{"compound": "Al4BP4Sb", "space_group": "R3m", "system": "external pressure of 3 GPa", "method": "DFT (PBEsol)", "calculated band gap Eg [eV]": 0.0}
{"compound": "YInAl2N4", "space_group": "I-4", "method": "DFT (PBEsol)", "remark": "without LO-TO splitting", "maximum zone-center phonon frequency (no LO-TO splitting) [cm-1]": 673}
{"compound": "BaGeO", "space_group": "R-3m", "method": "HSE06 hybrid DFT", "formation enthalpy [eV per atom]": -1.4}
{"compound": "AlGa4P4Sb", "space_group": "Imm2", "system": "ε_biax = -3% in the (001) plane", "method": "HSE06 hybrid DFT", "a-axis lattice constant [Å]": 3.837, "b [Å]": 19.23, "lattice constant c [Å]": 5.738, "density [g/cm^3]": 4.326, "mean nearest-neighbour distance [Å]": 2.368, "d_min(P–first shell) [Å]": 2.341}
{"compound": "AlBN2", "space_group": "Pmn21", "method": "HSE06 hybrid DFT", "calculated lowest direct band-gap energy E_dir [eV]": 6.040}
{"compound": "Ga2Pt2ScLa", "space_group": "P-3m1", "method": "HSE06 hybrid DFT", "mean density of states in a window of roughly ±0.2 eV centred on EF [states/eV per atom]": 0.486}
{"compound": "Li2KRbSe2", "space_group": "P4mm", "system": "ε_biax = +3% in the (110) plane", "method": "MS1", "strain-induced change in total energy [meV/atom]": 7.102, "average in-plane stress (σxx + σyy)/2 (tensile > 0) [GPa]": 1.388}
{"compound": "ordered WGe0.5Si1.5", "space_group": "P4mm", "method": "HSE06 hybrid DFT", "ΘD (elastic) [K]": 600.6}
{"compound": "ordered In0.75Al0.25P", "space_group": "Pmm2", "system": "using the In3AlAs4 cell parameters", "method": "GLLB-SC", "calculated lowest direct band-gap energy E_dir [eV]": 1.358, "observed": "In0.75Al0.25P (alloy, P63mc): band gap = 2.05 eV (nanostructure, 300 K, cathodoluminescence)"}
{"compound": "ScRbTe2", "space_group": "P63/mmc", "method": "BEEF-vdW", "formation enthalpy [eV per atom]": -1.2}
{"compound": "IrTiLiSi", "space_group": "F-43m", "method": "PET-OMat-S (machine-learned potential)", "volume [Å3/atom]": 13}
{"compound": "W2CSi", "space_group": "Imm2", "method": "DFT-LDA", "mean density of states in a window of roughly ±0.2 eV centred on EF [states/eV per atom]": 0.293, "average Fermi velocity [10⁵ m/s]": 4.541}